{"formula": "lithium metagermanate (Li2GeO3)", "sg": "No. 36", "xc": "DFT-r2SCAN", "cohesive energy [eV per atom]": 4.72}
{"formula": "LiSrBO3", "sg": "No. 14", "xc": "SCAN", "lattice constant a [Å]": 6.461, "lattice constant b [Å]": 6.674, "lattice constant c [Å]": 7.672, "cell angle β [degrees]": 122.79, "measured": "a = 6.476, b = 6.684 Å (diffraction, on the paper's own axes)"}
{"formula": "Zr5Ge3", "sg": "No. 193", "xc": "HSE06+D3", "lattice constant a [Å]": 7.952, "lattice constant c [Å]": 5.480, "measured": "a = 7.99 Å (Mn5Si3 type, at 31.2% Ge)"}
{"formula": "zinc bromide (ZnBr2)", "sg": "No. 142", "xc": "HSE06+D3", "formation energy [eV per atom]": -1.00, "measured": "formation enthalpy = -328.7 kJ/mol (298 K)"}
{"formula": "CeRu4P12", "sg": "Im-3", "xc": "PBE+D3", "volume [Å³ per atom]": 15.1}
{"formula": "anglesite (PbSO4)", "sg": "Pnma", "xc": "DFT-HSE06", "electronic permittivity": 3.26}
{"formula": "B20 PtAl", "sg": "No. 198", "xc": "DFT-PBEsol", "lattice constant a [Å]": 4.869, "measured": "a = 4.866 Å (FeSi type)"}
{"formula": "rock-salt strontium telluride", "case": "on the r2SCAN+rVV10 structure", "xc": "B3LYP", "computed band gap [eV]": 2.98, "measured": "smallest direct gap = 3.6 eV (optical spectroscopy)"}
{"formula": "chalcopyrite lithium indium telluride", "sg": "No. 122", "case": "on the r2SCAN+rVV10 structure", "xc": "PBEsol with ACBN0's U's", "computed band gap [eV]": 2.27, "measured": "band gap = 1.5 eV (tetragonal, direct)"}
{"formula": "Ag5IO6", "sg": "R-3c", "xc": "vdW-DF2", "formation energy [eV per atom]": -0.32}
{"formula": "K2Mn(SO4)2·2H2O", "sg": "No. 2", "xc": "r2SCAN+U", "remark": "in its own antiferromagnetic order", "magnetic moment [μB per atom]": 0.00}
{"formula": "cubic germanium telluride", "sg": "No. 225", "xc": "r2SCAN, corrected for spin-orbit coupling", "computed least direct gap [eV]": 0.06}